Simulation summary

## F6Rb2Se in Fm-3m
DFT-HSE06 results
cell volume per atom: 18.9 Å³ per atom

## Mo2PtTi3 in P4/mmm, 2 GPa
TM results
cell volume per atom: 15.4 Å³ per atom

## LuSnTi in P4/nmm
DFT-r2SCAN results
cell volume per atom: 22.9 Å³ per atom

## HfRh3 in R-3m
r2SCAN+SOC results
cell volume per atom: 15.0 Å³ per atom
observed: HfRh3 (Pm-3m): volume = 14.96 Å³/atom (diffraction)

## AlLiS2 in I-42d
DFT-r2SCAN results
cell volume per atom: 19.8 Å³ per atom

## Al3AuMg3Si2 in P-62m
DFT-PBEsol results
cell volume per atom: 17.5 Å³ per atom

## CaGa3Ir in I4mm
PET-OMat-S (machine-learned potential) results
cell volume per atom: 20.0 Å³ per atom

## Zr2P2TeSe in Imm2
DFT-HSE06 results
cell volume per atom: 20.1 Å³ per atom

## NaGeO6I in P312, -1% biaxial strain in the (0001) plane
DFT-PBEsol results
cell volume per atom: 12.6 Å³ per atom

## C5GeSi5Sn in P3m1, 5 GPa
DFT-PBEsol results
cell volume per atom: 12.2 Å³ per atom

## Cs2H4Pt in I4/mmm
MS2 results
cell volume per atom: 24.1 Å³ per atom

## BiF2S2Sb in Pmn21
optB88-vdW results
cell volume per atom: 18.9 Å³ per atom